DFT results

Q: What does SevenNet-l3i5 (machine-learned potential) give for YIrPO in P4/nmm?
A: The bulk elastic modulus is 112 GPa.

Q: What does WC give for Ta3InB in Pm-3m (at the lattice parameters of Zr3InB)?
A: The DOS near EF (about ±0.2 eV) is 1.324 states/eV per atom.

Task: estimate the HSE06 result for ScIrGa in P-6m2.
Answer: DOS near EF (about ±0.2 eV) 0.355 states/eV per atom, Fermi velocity averaged over the Fermi surface 6.618 10⁵ m/s, VRH shear modulus G 54.64 GPa, aggregate Young's modulus Y (VRH) 146.6 GPa, second-order elastic constant C11 296.5 GPa and second-order elastic constant C12 185.5 GPa

Q: What does OFR2 give for SrCuGa3 in I4mm?
A: The atomic volume is 19.1 Å3/atom.

Q: What does LDA give for S in P3221 (-0.75% uniaxial strain along [0001]) (remark: doubtful: it relaxed to a cell whose proportions differ from the given one's by over 8%)?
A: The atomic volume is 21.1 Å3/atom.
Measurements on unstrained S (Fddd) find a volume of 25.76 Å³/atom (298 K, diffraction).

Task: estimate the r2SCAN result for chalcopyrite ZnSiP2 in I-42d (uniaxial strain ∥ [110]: -1%).
Answer: strain energy Es 0.901 meV per atom and σ (uniaxial, tension positive) -1.536 GPa

Task: estimate the HSE06 result for Li2LuBiTe4 in P2/m.
Answer: calculated smallest direct gap 2.041 eV

Q: What does PBEsol give for InVSe2 in P-6m2 (shear strain of +1.5% between the [0001] and [1-100] directions) (remark: without LO-TO splitting)?
A: The highest Γ-point phonon frequency is 384 cm^-1.

Q: What does rVV10 give for PtTe in R-3m ((0001) plane strained biaxially by -0.8%) (remark: without LO-TO splitting)?
A: The highest Γ-point phonon frequency is 162 cm^-1.
As measured, PtTe (R-3m) has a highest zone-centre phonon of 185.1 cm⁻¹ (film, Raman).

Q: What does PET-OMat-S (machine-learned potential) give for ZrTa2Rh9 in P-3m1 (+2% uniaxial strain along [11-20], other dimensions held)?
A: The minimum optical phonon frequency ω_min at the Γ point (imaginary modes negative) is 85.86 cm^-1.

Q: What does PBEsol give for TaV2W2Mo in Amm2?
A: The formation energy per atom is -0.07 eV per atom.

Task: estimate the HSE06 result for wurtzite ZnTe.
Answer: calculated smallest direct gap 2.253 eV
Measurements on ZnTe (P63mc) find a band gap of 2.3 eV (nanostructure, micro-photoluminescence of single nanowires at room temperature).